Computed values

Compound  Space group  Method  Remark  Result  experiment
V (vanadium)  Im-3m, #229  PBEsol  -  volume per atom 13 A^3/atom  volume = 13.83 Å³/atom (298 K, diffraction)
Pt4Bi7Sb (platinum bismuth antimonide)  R3, #146  PET-OMat-S (machine-learned potential)  without LO-TO splitting  highest Γ-point phonon frequency 145 1/cm  -